Simulation summary

r2SCAN meta-GGA gives chalcopyrite ZnGeP2 (space group I-42d) (-2% biaxial strain in the (001) plane) a V/N of 19 Å³/atom. Experiment gives unstrained ZnGeP2 (I-42d) a volume of 20.05 Å³/atom (diffraction). PW91 gives δ-niobium nitride an E_f of -1.0 eV/atom. Measurements on NbN (phase not stated) find a formation enthalpy of -59 kcal/mol (298 K). DFT (PBE) gives HfSiC₂ (space group P6₃mc, #186) a bulk elastic modulus of 163 GPa. HSE06@PBE predicts that Al₂Ga₃InAs₆ (space group C2, #5) (shear strain of +1.8% between the [001] and [010] directions) has a calculated band gap of 1.1 eV. HSE03 predicts that Pb₃STe₂ (space group I4/mmm, #139) (under biaxial strain of +0.8% in the (001) plane) has a calculated band gap of 0.7 eV. WC predicts that rock-salt LaS (space group Fm-3m) has a V/N of 25 Å³/atom. As measured, it has a volume of 25.08 Å³/atom (diffraction). DFT (PBEsol) predicts that Sn₂K₂Se₅ (space group C2/c, #15) (biaxially strained by +2% in the (010) plane, cell otherwise fixed) has an electron effective mass m* of 0.21 m_e. SevenNet-0 (machine-learned potential) predicts that InCu3O2 (space group Cmce) has an E_f of -0.5 eV/atom.